Simulation summary

Calculations on a strontium-for-tantalum substitution in 2Ha-TaSe2 (1 in every 8 substituted) with HSE06+D3(BJ) (remark: doubtful: the cells may differ in a second way, such as a distortion that only some of them made, so their differences needn't come from the stated change) yield an electronic DOS in a window of about ±0.4 eV centered on the Fermi energy of 0.427 states/eV per atom.
Calculations on hexagonal CuMgP (P-62m, no. 189) with PET-OMat-S (machine-learned potential) yield a volume per atom of 14.9 Å³/atom.
Calculations on a sulfur-for-oxygen substitution (site 4 of 4) in β-TaLi3O4 (C2/c, no. 15) (1 in every 16 substituted) with LDA yield a theoretical maximum bandgap in the neighbourhood of the Fermi energy of 2.928 eV and a theoretical E_LUMO − E_HOMO of 2.928 eV. Experimentally, undoped TaLi3O4 (C2/c) has a smallest direct gap of 4.85 eV (diffuse reflectance).
With PBEsol, we obtain for LaNbO4 (I41/a) a theoretical maximum bandgap in the neighbourhood of the Fermi energy of 4.129 eV and a theoretical E_LUMO − E_HOMO of 4.129 eV. Experimentally, LaNbO4 (C2/c) has an optical gap of 4.35 eV (from a fit that allows for excitons, at an unstated temperature, by diffuse reflectance, on a powder).